PBEsol gives Na₃GdMn₂O₆ in P1̄, triclinic a calculated energy band gap of 1.9 eV. HSE06 gives KNbO₂ in R3̄m, rhombohedral a calculated energy band gap of 2.0 eV. r²SCAN predicts that NaLi₃N₄ in Pmma, orthorhombic (without spin polarization) has a calculated energy band gap of 0.0 eV. HSE06 gives ZnTaO3F in Pc a calculated energy band gap of 5.3 eV. HSE06 gives TeO₂ in Pca2₁, orthorhombic a calculated energy band gap of 4.7 eV. Experimentally, TeO2 (P41212) has a band gap of 3.58 eV (powder, 295 K, diffuse reflectance). HSE06 predicts that Cs₄ZnSbCl₃ in P4/nmm, tetragonal has a calculated energy band gap of 0.0 eV. HSE06 gives Rb₅AuSn₄ in P1̄, triclinic a calculated energy band gap of 1.3 eV. GW (G₀W₀@r2SCAN) gives SiO₂ in I4/m, tetragonal (start: r²SCAN) a calculated energy band gap of 9.8 eV. Measurements on SiO2 (phase not stated) find a band gap of 9.0 eV (indirect).